Calculated properties

Q: What does HSE06@PBE give for PbAsO3 [#225] (at 8 GPa)?
A: The theoretical VBM–CBM gap is 1.18 eV.

Q: What does HSE06@PBE give for HfZrSn2S8 [#12] (-0.5% uniaxial strain along [010])?
A: The theoretical VBM–CBM gap is 1.20 eV.

Q: What does WC give for LiInHf2O6 [#146]?
A: The theoretical VBM–CBM gap is 3.76 eV.

Task: estimate the HSE06 hybrid DFT result for Sn8S2Se3Te3 [#25].
Answer: theoretical VBM–CBM gap 0.25 eV

Task: estimate the DFT (PBEsol) result for CoNiSi [P3m1].
Answer: theoretical VBM–CBM gap 0.00 eV

Task: estimate the revPBE result for MoRu3 [#187] (+3% uniaxial strain along [11-20]).
Answer: theoretical VBM–CBM gap 0.00 eV

Task: estimate the LAK result for Pd3Sn2Sb2 [#8].
Answer: theoretical VBM–CBM gap 0.00 eV

Q: What does LAK give for In3GaPAs3 [#25]?
A: The theoretical VBM–CBM gap is 0.55 eV.

Task: estimate the HSE06@PBE result for an isolated sheet of MoW3S2Se6.
Answer: theoretical VBM–CBM gap 2.05 eV

Task: estimate the DFT (PBEsol) result for GdLaPd4 [#216] (-1% biaxial strain in the (001) plane).
Answer: theoretical VBM–CBM gap 0.00 eV

In experiments on NbNO (P21/c), the optical gap is 2.1 eV (at an unstated temperature, on a film).
Q: What does HSE06@PBE give for NbNO [#109]?
A: The theoretical VBM–CBM gap is 2.46 eV.

In the lab, Si0.5Ge0.5 (alloy, amorphous) shows an optical gap of 1.45 eV (film, hydrogenated a-Si,Ge:H, about 50 at.% Ge, glow discharge, Tauc plot).
Task: estimate the LAK result for zinc blende Si0.5Ge0.5.
Answer: theoretical VBM–CBM gap 1.19 eV

Task: estimate the optB88-vdW result for Re2AgGa [#123].
Answer: theoretical VBM–CBM gap 0.00 eV

Q: What does rev-vdW-DF2 give for ordered Sn0.125Si0.875 [#156] (on the lattice of GeSi7)?
A: The theoretical VBM–CBM gap is 0.00 eV.

Task: estimate the HSE06@PBE result for In4GaP4As [#8] (+2% biaxial strain in the (001) plane, other dimensions held) (remark: doubtful: the k-mesh, or the interpolation on it, may be too coarse).
Answer: theoretical VBM–CBM gap 0.97 eV

In experiments on unstrained CoSb2 (P21/c), the band gap is 0.17 eV (thermal gap).
Task: estimate the DFT (PBEsol) result for orthorhombic CoSb2 (-3% biaxial strain in the (010) plane).
Answer: theoretical VBM–CBM gap 0.00 eV

Task: estimate the MS2 result for NbTaTi2Si4 [Pmmm].
Answer: theoretical VBM–CBM gap 0.00 eV

When unstrained HfO2 (monoclinic, P21/c) is measured, the band gap is 5.8 eV.
Task: estimate the HSE06@PBE result for HfO2 [#137] (+2% biaxial strain in the (001) plane, other dimensions held).
Answer: theoretical VBM–CBM gap 6.25 eV

Q: What does DFT (PBEsol) give for Pb6SeTe5 [#12] (+2.4% biaxial strain in the (100) plane)?
A: The theoretical VBM–CBM gap is 0.47 eV.

Task: estimate the DFT (PBE) result for ordered Sn0.125Si0.875C [#156] (-2% uniaxial strain along [0001]).
Answer: theoretical VBM–CBM gap 1.06 eV

Q: What does HSE06@PBE give for Ga2AlPAs2 [#156] (+1% biaxial strain in the (0001) plane)?
A: The theoretical VBM–CBM gap is 1.39 eV.

Task: estimate the HSE06@PBE result for PbFCl-type ZrOS (-0.75% biaxial strain in the (001) plane).
Answer: theoretical VBM–CBM gap 1.82 eV

In the lab, ReSSe (alloy, P-1) shows an optical gap of 1.39 eV (exciton peak in optical absorption).
Task: estimate the rSCAN result for ReSSe [#186].
Answer: theoretical VBM–CBM gap 0.00 eV

Task: estimate the DFT (PBEsol) result for La2WO6 [#19] (-1% uniaxial strain along [010]).
Answer: theoretical VBM–CBM gap 3.32 eV